Compound & Space group & Theory & Atomic volume [Å3/atom] & observed \\
\hline
CaFeSi & P4/nmm & r²SCAN & 19 & - \\
Mn3Au11 & C2/m & r²SCAN & 17 & - \\
alpha-gallium telluride & - & vdW-DF3-opt2 & 30 & volume 29.94 Å³/atom (diffraction) \\
Mg4Te3S & Pmm2 & r²SCAN+rVV10 & 30 & - \\
kesterite copper cadmium tin sulfide & - & r²SCAN & 21 & - \\
Ga$_{4}$Cu$_{3}$AgTe$_{8}$ & P1, #1 & r²SCAN+rVV10 & 28 & - \\
Zn$_{4}$La & Cmcm, #63 & r²SCAN & 19 & volume 20.01 Å³/atom (296 K, diffraction) \\
Ta4CN & C2/m & GGA-PBEsol & 13 & - \\
GaTi & Pnma, #62 & r²SCAN & 16 & - \\
Au$_{6}$Ca$_{2}$Sb & P$\bar{3}$m1, #164 & r²SCAN & 22 & - \\
Mg$_{2}$MnP$_{2}$O$_{8}$ & P2$_{1}$/c, #14 & r²SCAN+U & 13 & volume 12.46 Å³/atom (diffraction) \\
La5PSe4 & I4/mmm & r²SCAN+rVV10 & 28 & - \\